crystal  space group  system  theory  result  observed
Ga$_{2}$GeO$_{5}$  Imm2, No. 44  temperature: 300  hybrid DFT (HSE06)  lattice thermal conductivity along c at 300 K by the Boltzmann equation in HSE06 11.81 W/(m K)  -
V$_{2}$ThSrO$_{8}$  I$\bar{4}$, No. 82  temperature: 300  hybrid DFT (HSE06)  lattice thermal conductivity along c at 300 K by the Boltzmann equation in HSE06 2.60 W/(m K)  -
Ir$_{3}$RhS$_{6}$  R3, No. 146  temperature: 300  hybrid DFT (HSE06)  lattice thermal conductivity along c at 300 K by the Boltzmann equation in HSE06 35.72 W/(m K)  -
zinc-blende boron nitride  -  temperature: 300  hybrid DFT (HSE06)  lattice thermal conductivity along c at 300 K by the Boltzmann equation in HSE06 971.39 W/(m K)  thermal conductivity = 740 W/(m K) (cubic, 296 K)
Be$_{2}$ZnTe$_{3}$  P3m1, No. 156  temperature: 300  hybrid DFT (HSE06)  lattice thermal conductivity along c at 300 K by the Boltzmann equation in HSE06 16.98 W/(m K)  -
2H-aluminum phosphide  -  temperature: 300  hybrid DFT (HSE06)  lattice thermal conductivity along c at 300 K by the Boltzmann equation in HSE06 88.84 W/(m K)  AlP (cubic, F-43m): thermal conductivity = 92 W/(m K)
BeZnS$_{2}$  I$\bar{4}$2d, No. 122  temperature: 300  hybrid DFT (HSE06)  lattice thermal conductivity along c at 300 K by the Boltzmann equation in HSE06 20.92 W/(m K); rise in the lattice thermal conductivity in HSE06 at 300 K with one isotope of each element 5.0 %  -
half-Heusler CoVGe  -  temperature: 300  hybrid DFT (HSE06)  lattice thermal conductivity along c at 300 K by the Boltzmann equation in HSE06 35.09 W/(m K); rise in the lattice thermal conductivity in HSE06 at 300 K with one isotope of each element 7.1 %  -
TiSn7O16  Cmmm  temperature: 300  hybrid DFT (HSE06)  lattice thermal conductivity along c at 300 K by the Boltzmann equation in HSE06 26.48 W/(m K)  -
K2YHf2O2N3  R-3m  temperature: 300  hybrid DFT (HSE06)  lattice thermal conductivity along c at 300 K by the Boltzmann equation in HSE06 2.48 W/(m K)  -
AgBiS2  C2/c  temperature: 300  hybrid DFT (HSE06)  lattice thermal conductivity along c at 300 K by the Boltzmann equation in HSE06 0.69 W/(m K)  AgBiS2 (alloy, Fm-3m): thermal conductivity = 0.68 W/(m K) (298 K, less the electrons' part)
Fr$_{2}$Si$_{4}$O$_{9}$  P$\bar{1}$, No. 2  temperature: 300  hybrid DFT (HSE06)  lattice thermal conductivity along c at 300 K by the Boltzmann equation in HSE06 0.93 W/(m K)  -